magnesium zinc germanide (MgZnGe) [Pnma], (210) face
functional: r2SCAN meta-GGA
remark: on (210), C next to Mg, H to Ge
energy of CH4's fragments side by side in r2SCAN: 1.25 eV

BaSi4O9 [P321], interstitial Ge
functional: r2SCAN, against HSE06's band edges
defect's donor level, below the conduction-band bottom: 1.98 eV
defect's deepest level, from the nearer band edge: 2.88 eV

La-Pd-Zn compound La<sub>3</sub>Pd<sub>4</sub>Zn<sub>4</sub> [Immm]
functional: RPBE
remark: −2.38 eV on another face
adsorption energy of Cl by RPBE: -2.15 eV

Mg2Cu3Zn [P-3m1]
functional: r2SCAN+rVV10
volume: 14 Å³ per atom

antimony trioxide [Fd-3m]
functional: the study of doping limits (r2SCAN+rVV10, against HSE06's band edges)
n-type doping limit below the conduction-band bottom: 0.49 eV
p-type doping limit above the valence-band top: 1.34 eV

FeSi26C27 [F-43m]
functional: r2SCAN meta-GGA
density: 3.29 g/cm³
energy above competing phases: 60 meV/atom
cohesive energy: 6.37 eV/atom
states at Fermi level: 0.11 per eV per atom

Mn-Al compound MnAl<sub>5</sub> [P-62m]
functional: r2SCAN meta-GGA
density: 3.54 g/cm³
energy above competing phases: 60 meV/atom
cohesive energy: 3.63 eV/atom
states at Fermi level: 0.41 per eV per atom

Mn2Ga5 [P4/mbm], (100) surface
functional: r2SCAN meta-GGA
surface energy: 1.0 J/m²

TiBe4 [I4/mmm], (211) surface
functional: r2SCAN meta-GGA
work function: 4.0 eV

RhTi<sub>7</sub>Si<sub>8</sub>O<sub>28</sub> [C2]
functional: r2SCAN+U
remark: the magnetic order is undecided
magnetic moment: 0.0 μB per atom

BiMg<sub>2</sub>O<sub>2</sub>(PO<sub>4</sub>) [Cmcm]
functional: r2SCAN+U, scaled to measurement
energy of Mn²⁺'s emission from r2SCAN+U: 1.63 eV

hafnium tin nitride (Hf<sub>4</sub>SnN<sub>3</sub>) [P6<sub>3</sub>/mmc]
functional: r2SCAN meta-GGA
formation energy: -1.5 eV per atom

SrAlSiN<sub>3</sub> [P2<sub>1</sub>]
functional: HSE06 hybrid DFT
least vertical distance from the electrons' band to the next, near its edge, in HSE06, up to 5 eV: 0.22 eV

barium scandium oxide (Ba<sub>2</sub>Sc<sub>2</sub>O<sub>5</sub>) [Pbam]
functional: r2SCAN meta-GGA
electronic permittivity by r2SCAN: 4.10

lithium strontium germanide (LiSr<sub>2</sub>Ge<sub>3</sub>) [Fmmm]
functional: r2SCAN meta-GGA
mean energy of a set of vacancies: 1.28 eV

SrPb3S4 [Pm-3m]
functional: HSE06 hybrid DFT
calculated band gap: 0.9 eV

LaPdGe [P63/mmc]
functional: r2SCAN meta-GGA
formation energy: -1.0 eV per atom

monoclinic Pt<sub>3</sub>Si, aluminum at an interstitial site
functional: r2SCAN meta-GGA
voltage for one added Al atom: -0.20 V
volume that one added Al atom takes up: 26.1 Å³
change of the cell's net moment with one Al atom added: 0.00 μB

Ir-V-Sn compound Ir<sub>2</sub>VSn [I4/mmm]
functional: r2SCAN meta-GGA
formation energy: -0.3 eV per atom

normal spinel magnesium aluminate, (100) face, differently terminated
functional: r2SCAN meta-GGA
surface energy: 1.7 J/m²
experiment: MgAl2O4 (spinel, Fd-3m): mean surface energy = 1.8 J/m² (surface enthalpy, average over faces, derived indirectly, oxide melt solution calorimetry)

GaTi3N2 [P63/mmc], (10-10) surface
functional: r2SCAN meta-GGA
work function: 3.6 eV

scandium copper silicide (Sc<sub>2</sub>CuSi<sub>3</sub>) [Fmmm], (111) face
functional: r2SCAN meta-GGA
work function: 4.4 eV

β-bismuth niobate
functional: HSE06 hybrid DFT
calculated band gap: 3.8 eV
experiment: optical gap = 3.36 eV (at an unstated temperature, by diffuse reflectance, on a polycrystal)

BaAgO2 [P4/mmm]
functional: r2SCAN meta-GGA
volume: 17 Å³ per atom